SrCd$_2$Bi$_2$ intermetallic [P-3m1, #164] was studied in DFT (r2SCAN), where its elastic constant C$_{33}$ equals 58.12 GPa, its elastic constant C$_{44}$ equals 10.26 GPa, its Poisson's ratio from the Hill-averaged bulk and shear moduli equals 0.315, its polycrystalline longitudinal elastic wave velocity v$_l$ equals 2.799 km/s, its transverse wave speed c$_T$ in a polycrystalline solid equals 1.453 km/s and its θ$_D$ from elastic constants equals 151.4 K. La$_2$Ag$_2$ZnCd intermetallic [P-3m1, #164] was studied in DFT (r2SCAN), where its formation energy from the elements equals -0.34 eV per atom. TiNiAl$_6$ intermetallic [C2/m, #12] (C2/m configuration, 50% heteroatomic pairs) was studied in DFT (r2SCAN), where its a equals 9.040 Å, its b lattice parameter equals 3.917 Å, its lattice parameter c equals 7.245 Å, its ρ equals 3.764 g/cm^3 and its mean nearest-neighbour distance equals 2.617 Å. WFeO$_4$Cl [Pmmn, #59] (AFM ↑↓↑↓) was studied in rMS-RPBEl, where its net magnetic moment μ equals 0.00 μB per atom. Within PBEsol+DMFT, MnRhPd$_6$ intermetallic [Fmmm, #69] is found to have a largest screened d-shell local moment in the paramagnetic phase of 4.077 μ_B and a largest unscreened (instantaneous) d-shell local moment of 4.159 μ_B. Mg$_2$GeS$_4$ [P-3m1, #164] was studied in MACE-MPA-0 (machine-learned potential), where its Voigt–Reuss–Hill shear modulus equals 24.15 GPa, its VRH Young's modulus equals 63.06 GPa, its elastic constant C$_{11}$ equals 78.95 GPa, its elastic constant C$_{12}$ equals 40.95 GPa, its elastic constant C$_{13}$ equals 31.04 GPa and its elastic constant C$_{33}$ equals 129.7 GPa. Within DFT (PBEsol), beryllia [Fm-3m, #225] is found to have a bulk modulus B of 254 GPa. Experiment gives BeO (wurtzite, P63mc) a bulk modulus of 224.4 GPa (298 K, adiabatic, Hill average from single-crystal constants, ultrasonic pulse). vanadium oxide (V$_9$O$_{17}$) [P-1, #2] was studied in DFT (LDA), where its spin polarisation in the vicinity of the Fermi level equals 66.12 %. vanadium cobalt nickel silicide (V$_4$CoNi$_3$Si$_4$) [Pmm2, #25] (pressure: 4 GPa) was studied in SevenNet-0 (machine-learned potential), where its V/N equals 13.4 A^3/atom. Within hybrid DFT (HSE06), Na$_2$BeGeO$_4$ [I-4, #82] is found to have an electron effective mass m* of 0.43 m_0. Within DFT (LDA), CClN [I4mm] (at 3 GPa) is found to have an orientationally averaged effective hole mass (harmonic average) of 1.266 m_0. Within r²SCAN-L, cobalt ruthenium antimonide (CoRu$_2$Sb) [Fm-3m, #225] is found to have a theoretical band-gap energy of 0.00 eV. Within DFT (r2SCAN), Ta$_{15}$Co intermetallic [Cmmm, #65] is found to have a V/N of 17.5 A^3/atom. Within hybrid DFT (HSE06), VCo intermetallic [Pm-3m, #221] (uniaxially strained by -1.5% along [111]) is found to have a theoretical band-gap energy of 0.00 eV. Within DFT (LDA), WRu$_2$Ni intermetallic [P4/mmm, #123] is found to have a frequency of the lowest Γ-point optical mode (negative values denote imaginary frequencies) of 125.6 cm⁻¹. Within DFT (r2SCAN), Ir$_8$Ni$_3$ intermetallic [C2/m, #12] (uniaxially strained by +1.5% along [001]) is found to have a longest Ni–X distance (X = first-shell neighbor) of 2.728 Å and a mean ε$_{trans}$ of -0.491 %. Zr2Ti2W3N7 [R3m] was studied in DFT (PBEsol), where its formation energy from the elements equals -1.09 eV per atom. thorium zirconium titanium oxide (ThZrTiO$_6$) [Cm, #8] (uniaxially strained by +1.6% along [100]) was studied in DFT (r2SCAN), where its V/N equals 13.9 A^3/atom. Within PET-OMat-S+D3(BJ) (machine-learned potential), rhombohedral Bi2Se3 [R-3m] (+1% uniaxial strain along [11-20], other dimensions held) is found to have a ΔE vs. the undeformed cell of 0.732 meV per atom and an axial stress under uniaxial loading (tensile positive) of 0.800 GPa. potassium barium mercury antimonide (KBaHgSb) [P4$_2$/mmc, #131] was studied in N12-SX, where its median of the optical transition energies equals 2.191 eV. Within DFT (r2SCAN), Ta$_4$Cu$_5$ intermetallic [I4/mmm, #139] is found to have an electronic DOS in a window of about ±0.2 eV centered on the Fermi energy of 0.627 states/eV per atom. Within DFT (PBEsol), B$_5$N$_3$PAs [Imm2, #44] is found to have a formation energy from the elements of -0.39 eV per atom. PbGe2F6 [C2/m] was studied in SevenNet-l3i5 (machine-learned potential) (remark: doubtful: it relaxed to a cell whose proportions differ from the given one's by over 8%), where its formation energy from the elements equals -2.24 eV per atom. Within DFT (r2SCAN), B2 ZnLu (biaxial ε$_∥$ = -0.8%, (001) plane) is found to have a V/N of 20.7 A^3/atom. In the lab, unstrained ZnLu (Pm-3m) shows a volume of 21.27 Å³/atom (diffraction). Within PET-OMat-S (machine-learned potential), Ga$_5$NAs$_3$Sb [R3m, #160] is found to have a V/N of 22.5 A^3/atom. Within rVV10, PuCo$_3$ intermetallic [R-3m, #166] (remark: doubtful) is found to have an electronic DOS in a window of about ±0.4 eV centered on the Fermi energy of 2.110 states/eV per atom, a spin polarisation in the vicinity of the Fermi level of 77.37 % and a highest spin magnetic moment among all atomic sites of 4.728 μ_B. cadmium aluminate [Imma, #74] (biaxial ε$_∥$ = +4.5%, (001) plane) was studied in DFT (PBEsol), where its electron effective mass m* equals 0.28 m_0. Within TM, Ac$_2$SH$_4$ [R-3m, #166] is found to have a formation energy from the elements of -1.13 eV per atom. ZnSn3O4 [P4mm] was studied in rev-vdW-DF2, where its V/N equals 17.6 A^3/atom. Al$_4$InAs$_4$Sb [I-4m2, #119] was studied in GFN1-xTB (tight binding), where its frequency of the lowest Γ-point optical mode (negative values denote imaginary frequencies) equals -37.08 cm⁻¹. NiAuPd$_3$Al intermetallic [P-6m2, #187] was studied in AM05 (remark: doubtful: it includes the strain energy of another functional's geometry), where its formation energy from the elements equals -0.24 eV per atom. Within DFT (r2SCAN), Ba$_5$Ga$_5$Sn intermetallic [P-6m2, #187] (biaxial ε$_∥$ = +3.6%, (0001) plane) is found to have an out-of-plane strain normal to (0001) of -3.454 %.